First-principles data

[DFT (r2SCAN)] Ti [Ibam]: a = 4.994 Å, b lattice parameter = 7.467 Å, c = 5.565 Å, volumetric mass density = 4.596 g/cm^3, avg. NN distance r_NN = 2.744 Å [lab value: Ti (α (hcp), P63/mmc): density 4.54 g/cm³ (293 K)]
[r2SCAN+SOC] InGaB2As3Sb [Cm]: N(E) within ~0.2 eV of E_F = 0.035 states/eV per atom
[r2SCAN+SOC] Hf2NbN3 [Immm]: calculated E_gap = 0.00 eV
[MS2] K3ClBr2 [P-3m1], external pressure of 0.5 GPa: atomic volume = 33.6 A^3/atom
[WC] ScInAl2N4 [C2/m] (remark: doubtful: it includes the strain energy of another functional's geometry): ΔH_f = -1.03 eV per atom
[DFT (LDA)] CdTl2Cl2 [I4/mmm] (remark: doubtful: it includes the strain energy of another functional's geometry): ΔH_f = -0.54 eV per atom
[DFT (r2SCAN)] Sr2Sn [Fm-3m], at 4 GPa: a = 7.704 Å, volumetric mass density = 4.270 g/cm^3, avg. NN distance r_NN = 3.336 Å, smallest first-neighbour distance of strontium = 3.336 Å, maximum first-shell bond length around strontium = 3.336 Å, ΔV/V_0 = -11.06 % [lab value: Sr2Sn (NiSiTi type, Pnma) at ambient pressure: density 4.29 g/cm³ (X-ray diffraction)]
[CAM-B3LYP] C4N6 [Cmce], external pressure of 2 GPa: calculated lowest direct band-gap energy E_dir = 6.204 eV
[rMGGAC] BaZnH2O2At2 [Cm] (remark: doubtful): reciprocal of the direction-averaged inverse hole effective mass = 1.180 m_0
[DFT (r2SCAN)] Sr2In2O5 [C2/m] (remark: doubtful): reciprocal of the direction-averaged inverse hole effective mass = 1.574 m_0
[DFT (LDA)] InGaAl2AsPSb2 [P1]: atomic volume = 25.7 A^3/atom
[DFT-PBEsol] Sc3AlN [P6_3/mmc] (remark: doubtful): room-temperature resistivity = 52.2 μΩ·cm [lab value: Sc3AlN (Pm-3m): resistivity 41.2 μΩ cm (single crystal, film, 295 K)]